formula & symmetry & case & functional & remark & result & observed \\
\hline
HfZr2SiSe8 & R3m & P = 4 GPa & GGA-PBEsol & - & a-axis length 4.868 Å; cell length c 35.05 Å; mass density 7.068 g/cm³; mean distance to the closest neighbouring atom 2.622 Å; mean bond length between the Si site and its 8 nearest neighbours 2.759 Å & - \\
Pb2ZrTiO6 & R3m & - & r²SCAN & - & a-axis length 5.735 Å; cell length c 14.25 Å; mass density 7.974 g/cm³; mean distance to the closest neighbouring atom 2.053 Å; shortest Ti nearest-neighbour distance 1.889 Å; distance from Ti to its farthest first-shell neighbor 2.086 Å & - \\
ordered SnS0.5Te0.25Se0.25 & Pm & P = 3 GPa & GGA-PBEsol & - & a-axis length 4.347 Å; b 4.074 Å; cell length c 11.13 Å; mass density 6.283 g/cm³; mean distance to the closest neighbouring atom 2.670 Å; shortest Se nearest-neighbour distance 2.756 Å & - \\
GdIn3Ga6Al & R-3c & - & PBE+U & - & a-axis length 9.294 Å; cell length c 20.25 Å & - \\
ordered Hf0.5Zr0.5O2 & P21 & - & GGA-PBEsol & - & a-axis length 5.026 Å; b 5.047 Å; cell length c 5.232 Å; mass density 8.352 g/cm³; mean distance to the closest neighbouring atom 2.061 Å; conventional unit cell angle β 90.00 degrees & - \\
LaNi3 & R-3m & ε_biax = -0.5% in the (0001) plane & GGA-PBEsol & - & a-axis length 4.942 Å; cell length c 24.74 Å; mass density 8.995 g/cm³; mean distance to the closest neighbouring atom 2.551 Å; shortest La nearest-neighbour distance 2.848 Å; distance from La to its farthest first-shell neighbor 3.414 Å & unstrained LaNi3 (hexagonal, R-3m): a = 5.083, c = 25.09 Å \\
Ge2BiSbTe5 & Cm & +1.6% biaxial strain in the (001) plane & GGA-PBEsol & - & a-axis length 13.66 Å; b 6.138 Å; cell length c 9.567 Å; mass density 6.587 g/cm³; mean distance to the closest neighbouring atom 2.855 Å; shortest Te nearest-neighbour distance 2.731 Å & - \\
SnSi7Ge8 & P-4m2 & - & GGA-PBEsol & - & a-axis length 3.966 Å; cell length c 22.42 Å; mass density 4.221 g/cm³; mean distance to the closest neighbouring atom 2.417 Å; shortest Sn nearest-neighbour distance 2.577 Å; distance from Sn to its farthest first-shell neighbor 2.577 Å & - \\
vacancy-ordered double perovskite potassium hexachlorotitanate(IV) & - & - & GGA-PBEsol & - & a-axis length 9.716 Å; mass density 2.454 g/cm³; mean distance to the closest neighbouring atom 2.578 Å & a = 9.78 Å (cubic), density 2.4 g/cm³ (298 K) \\
WS2 & P21/c & - & GGA-PBEsol & - & a-axis length 6.098 Å; b 5.967 Å; cell length c 6.183 Å; mass density 8.184 g/cm³; mean distance to the closest neighbouring atom 2.352 Å; conventional unit cell angle β 116.6 degrees & WS2 (hexagonal, P63/mmc): density 7.6 g/cm³ (298 K) \\
AgGaOS & P3m1 & P = 2.5 GPa & GGA-PBEsol & - & a-axis length 3.303 Å; cell length c 6.691 Å; mass density 5.927 g/cm³; mean distance to the closest neighbouring atom 2.126 Å; shortest Ag nearest-neighbour distance 2.298 Å; distance from Ag to its farthest first-shell neighbor 2.483 Å & - \\
ordered In1.5Al0.5O3 & R3 & - & r²SCAN & - & a-axis length 5.334 Å; cell length c 14.08 Å; mass density 6.711 g/cm³; mean distance to the closest neighbouring atom 1.994 Å; shortest In nearest-neighbour distance 2.108 Å; distance from In to its farthest first-shell neighbor 2.277 Å & - \\
ordered MnSi0.5Ge0.5 & P21 & - & GGA-PBE & - & a-axis length 4.610 Å; b 4.608 Å; cell length c 4.614 Å; mass density 7.137 g/cm³; mean distance to the closest neighbouring atom 2.327 Å; conventional unit cell angle β 90.77 degrees & - \\
AlB5N6 & P-62m & under uniaxial strain of -1.5% in the [1-100] direction & PBE+D3(BJ) & - & a-axis length 4.482 Å; cell length c 6.444 Å; mass density 2.421 g/cm³; mean distance to the closest neighbouring atom 1.475 Å; shortest B nearest-neighbour distance 1.400 Å; distance from B to its farthest first-shell neighbor 1.514 Å & - \\
Fe4Co3Ni & Cmmm & ε_biax = -1% in the (001) plane & GGA-PBEsol & doubtful & a-axis length 5.741 Å; b 7.740 Å; cell length c 3.942 Å; distance from Fe to its farthest first-shell neighbor 2.933 Å & - \\
antimony dioxide (SbO2) & Fm-3m & P = 16 GPa & GGA-PBEsol & - & a-axis length 5.105 Å; mass density 7.677 g/cm³; mean distance to the closest neighbouring atom 2.210 Å; mean bond length between the Sb site and its 8 nearest neighbours 2.210 Å & SbO2 (cervantite, Pna21) at ambient pressure: density 6.64 g/cm³ \\
ordered W0.75Mo0.25Ge0.25Si1.75 & Imm2 & ε_biax = +2.4% in the (001) plane & GGA-PBEsol & - & a-axis length 4.660 Å; b 9.322 Å; cell length c 7.804 Å; mass density 8.979 g/cm³; mean distance to the closest neighbouring atom 2.576 Å; shortest W nearest-neighbour distance 2.602 Å & - \\
LaScSi2O7 & C2 & ε_biax = +1.6% in the (010) plane & r²SCAN & - & a-axis length 7.053 Å; b 8.661 Å; cell length c 4.750 Å; mass density 4.095 g/cm³; mean distance to the closest neighbouring atom 1.742 Å; shortest O nearest-neighbour distance 1.620 Å & - \\
BiSbSe2Te & R3m & ε_biax = +2.4% in the (0001) plane & PBE+D3(BJ) & - & a-axis length 4.272 Å; cell length c 27.98 Å; mass density 6.944 g/cm³; mean distance to the closest neighbouring atom 2.928 Å; shortest Sb nearest-neighbour distance 2.847 Å; distance from Sb to its farthest first-shell neighbor 3.160 Å & unstrained BiSbSe2Te (R3m): a = 4.16, c = 29.41 Å (powder XRD of crushed crystals) \\
TaMoCo3Ni3 & Pm & ε_biax = -2.25% in the (001) plane & GGA-PBE & - & a-axis length 4.979 Å; b 4.063 Å; cell length c 5.186 Å; mass density 11.29 g/cm³; mean distance to the closest neighbouring atom 2.458 Å; shortest Mo nearest-neighbour distance 2.483 Å & - \\
Y3ReB7 & Cmcm & ε_biax = -1.6% in the (001) plane & GGA-PBEsol & - & a-axis length 3.445 Å; b 15.44 Å; cell length c 9.375 Å; mass density 7.041 g/cm³; mean distance to the closest neighbouring atom 2.063 Å; shortest B nearest-neighbour distance 1.768 Å & Y3ReB7 (Cmcm): a = 3.537, b = 15.859, c = 9.396 Å (diffraction, on the paper's own axes) \\
VRuNb2O8 & Immm & ε_biax = -1% in the (001) plane & GGA-PBEsol & doubtful & a-axis length 5.844 Å; b 6.570 Å; cell length c 6.712 Å; mass density 6.002 g/cm³; mean distance to the closest neighbouring atom 1.955 Å; shortest Ru nearest-neighbour distance 1.996 Å & - \\
ordered Hf0.5Ti0.5Ge0.5Si1.5 & C2 & - & GGA-PBE & - & a-axis length 4.997 Å; b 8.568 Å; cell length c 5.059 Å; mass density 6.747 g/cm³; mean distance to the closest neighbouring atom 2.616 Å; conventional unit cell angle β 119.4 degrees & - \\
Ni3TeP3Cl3 & R3 & under uniaxial strain of +0.8% in the [0001] direction & PBE+D3(BJ) & - & a-axis length 5.808 Å; cell length c 20.25 Å; mass density 4.236 g/cm³; mean distance to the closest neighbouring atom 2.256 Å; shortest Ni nearest-neighbour distance 2.122 Å; distance from Ni to its farthest first-shell neighbor 2.411 Å & - \\